{"formula": "Au2O3", "sg": "Fdd2", "xc": "DFT (PBE)", "calculated minimum direct band gap [eV]": 0.927}
{"formula": "AlBAs₂", "sg": "R3m, #160", "case": "+3.6% uniaxial strain along [1-100]", "xc": "GLLB-SC", "hole eff. mass (directional harmonic avg.) [m₀]": 0.184}
{"formula": "zinc blende mercuric selenide", "xc": "DFT (PBEsol)", "volume per atom [Å³ per atom]": 29.5, "measured": "volume = 27.98 Å³/atom (diffraction)"}
{"formula": "La2ScAlO6", "sg": "P4/mmm", "xc": "MACE-MPA-0 (machine-learned potential)", "remark": "without LO-TO splitting", "highest-frequency Γ mode without LO–TO splitting [cm⁻¹]": 711}
{"formula": "8H-zinc sulphide", "xc": "DFT (PBEsol)", "hole eff. mass (directional harmonic avg.) [m₀]": 0.377, "measured": "ZnS (phase not stated): hole mass = 0.57 m_e (weighted average)"}
{"formula": "zinc-blende GaAs", "sg": "F-43m", "case": "-2% biaxial strain in the (110) plane", "xc": "PBE+D3", "min. optical phonon freq. at Γ (imag. as negative) [cm⁻¹]": 269.8}
{"formula": "ZrHf₂SSe₅", "sg": "P3m1, #156", "case": "+1.6% biaxial strain in the (0001) plane", "xc": "hybrid DFT (HSE06)", "calculated energy band gap [eV]": 1.05}
{"formula": "AlMn₃", "sg": "Fm3̄m, #225", "xc": "DFT (PBE)", "remark": "not the ground state", "a-axis lattice constant [Å]": 5.720, "volumetric mass density [g cm⁻³]": 6.807, "mean nearest-neighbor separation [Å]": 2.477, "measured": "AlMn3 (Fm-3m): a = 5.79 Å (film, 50 nm, X-ray diffraction)"}
{"formula": "wurtzite zinc(II) oxide", "case": "+0.8% uniaxial strain along [1-100]", "xc": "Tersoff (force field)", "min. optical phonon freq. at Γ (imag. as negative) [cm⁻¹]": 128.2}
{"formula": "CoFe₆", "sg": "C2/m, #12", "case": "+1.6% biaxial strain in the (001) plane, other dimensions held", "xc": "DFT (PBE)", "N(E) within ~0.2 eV of E_F [states/eV per atom]": 0.687, "spin polarization ratio near the Fermi energy [%]": 11.94, "highest spin magnetic moment among all atomic sites [μB]": 2.526, "energy relative to the unstrained structure [meV per atom]": 6.677, "average in-plane stress (σ_xx + σ_yy)/2 (tensile > 0) [GPa]": 6.287}
{"formula": "SnNiCuAu", "sg": "Pmn2₁, #31", "case": "+0.5% uniaxial strain along [001]", "xc": "DFT (PBE)", "a-axis lattice constant [Å]": 4.431, "b-axis length [Å]": 4.736, "cell length c [Å]": 5.935, "volumetric mass density [g cm⁻³]": 11.68, "mean nearest-neighbor separation [Å]": 2.697, "shortest Au nearest-neighbour distance [Å]": 2.711}
{"formula": "AlGa₂P₃", "sg": "I4̄m2, #119", "case": "-2.4% biaxial strain in the (001) plane", "xc": "PET-MAD-S 1.6 (machine-learned potential)", "min. optical phonon freq. at Γ (imag. as negative) [cm⁻¹]": 97.85}
{"formula": "ordered SrHf₀.₅Zr₀.₅O₃", "sg": "P4/mmm, #123", "case": "on the lattice of Ba2HfZrO6", "xc": "DFT (PBEsol)", "min. optical phonon freq. at Γ (imag. as negative) [cm⁻¹]": -71.49, "average high-frequency dielectric constant": 4.546, "directionally averaged long-wavelength refractive index": 2.132, "optical birefringence (extraordinary minus ordinary)": -0.002}
{"formula": "BiRuO3", "sg": "R3c", "xc": "MACE-MPA-0 (machine-learned potential)", "volume per atom [Å³ per atom]": 12.8}
{"formula": "GeBiSbTe₄", "case": "ultrathin sheet", "xc": "hybrid DFT (HSE06)", "calculated energy band gap [eV]": 0.74}
{"formula": "Pb₆OTe₅", "sg": "C2/m, #12", "xc": "DFT (r2SCAN)", "CBM effective mass [m₀]": 0.18}
{"formula": "ScYLa₂Be₄O₁₀", "sg": "P1, #1", "case": "-2% uniaxial strain along [001]", "xc": "DFT (PBEsol)", "calculated energy band gap [eV]": 4.25}
{"formula": "Ta6Co7", "sg": "R-3m", "case": "+6.75% shear strain between [11-20] and [1-100]", "xc": "EAM (force field)", "energy relative to the unstrained structure [meV per atom]": 11.76, "shear stress τ [GPa]": 4.013}
{"formula": "Ge₃Si₂C", "sg": "Cm, #8", "case": "+4.5% shear strain between [001] and [010]", "xc": "PBE+rVV10L", "remark": "doubtful: the cells may differ in a second way, such as a distortion that only some of them made, so their differences needn't come from the stated change", "N(E) within ~0.4 eV of E_F [states/eV per atom]": 0.102}
{"formula": "VTa₃O₁₀", "sg": "Pm, #6", "case": "at 15 GPa", "xc": "GLLB-SC", "remark": "doubtful", "CBM effective mass [m₀]": 2.74}
{"formula": "ordered In₀.₅GaAl₀.₅S₃", "sg": "Cm, #8", "xc": "DFT (PBEsol)", "remark": "doubtful", "hole eff. mass (directional harmonic avg.) [m₀]": 0.977}
{"formula": "Al", "sg": "Im-3m", "xc": "DFT (PBEsol)", "N(E) within ~0.2 eV of E_F [states/eV per atom]": 0.423, "average electron speed at the Fermi level [10⁵ m/s]": 16.07}
{"formula": "AlScY₂O₆", "sg": "P4/mmm, #123", "xc": "hybrid DFT (HSE06)", "calculated energy band gap [eV]": 3.87}
{"formula": "4H-silicon carbide", "sg": "P6₃mc, #186", "case": "+3% uniaxial strain along [0001]", "xc": "DFT (PBE)", "hole eff. mass (directional harmonic avg.) [m₀]": 0.677, "energy relative to the unstrained structure [meV per atom]": 14.74, "axial stress under uniaxial loading (tensile positive) [GPa]": 14.71, "measured": "unstrained SiC (4H, P63mc): hole mass = 1 m_e (300 K)"}
{"formula": "ordered W₀.₂₅Mo₀.₇₅Se₂", "sg": "P6̄m2, #187", "xc": "HSEsol", "calculated minimum direct band gap [eV]": 1.683}
{"formula": "STO", "sg": "P4mm, #99", "xc": "HSEsol", "calculated energy band gap [eV]": 3.30, "measured": "SrTiO3 (cubic perovskite): band gap = 3.25 eV (indirect)"}
{"formula": "ordered Sc₀.₄In₀.₂Al₀.₄N", "sg": "R3̄m, #166", "case": "-3.6% biaxial strain in the (11-20) plane", "xc": "DFT (PBE)", "cell length c [Å]": 36.73, "volumetric mass density [g cm⁻³]": 5.429, "mean nearest-neighbor separation [Å]": 2.080, "shortest Sc nearest-neighbour distance [Å]": 2.160, "maximum distance from Sc to its first-shell neighbors [Å]": 2.206, "lattice strain Δd/d_0 of the (112̄0) planes [%]": 2.101}
{"formula": "FeNiSn2", "sg": "P6/mmm", "case": "at 12 GPa", "xc": "DFT (PBEsol)", "a-axis lattice constant [Å]": 5.089, "cell length c [Å]": 8.376, "volumetric mass density [g cm⁻³]": 9.332, "mean nearest-neighbor separation [Å]": 2.544, "shortest Sn nearest-neighbour distance [Å]": 2.544, "maximum distance from Sn to its first-shell neighbors [Å]": 2.572}
{"formula": "SnGe", "sg": "P63/mmc", "xc": "DFT (LDA)", "min. optical phonon freq. at Γ (imag. as negative) [cm⁻¹]": 73.14}
{"formula": "RuHfSr₂O₆", "sg": "I4/m, #87", "case": "+1% biaxial strain in the (001) plane", "xc": "DFT (PBEsol)", "a-axis lattice constant [Å]": 5.679, "cell length c [Å]": 8.013, "volumetric mass density [g cm⁻³]": 7.079, "mean nearest-neighbor separation [Å]": 2.115, "shortest Hf nearest-neighbour distance [Å]": 2.045, "maximum distance from Hf to its first-shell neighbors [Å]": 2.071}
{"formula": "ordered MgS₀.₄Se₀.₄Te₀.₂", "sg": "I4̄m2, #119", "xc": "DFT (PBE)", "volumetric mass density [g cm⁻³]": 2.943, "mean nearest-neighbor separation [Å]": 2.561, "a-axis lattice constant [Å]": 4.247, "cell length c [Å]": 29.48, "mean Mg-site bond distance (CN = 4) [Å]": 2.589}
{"formula": "SnNbSe₃Te", "sg": "P3m1, #156", "xc": "DFT (LDA)", "formation energy [eV/atom]": -0.38}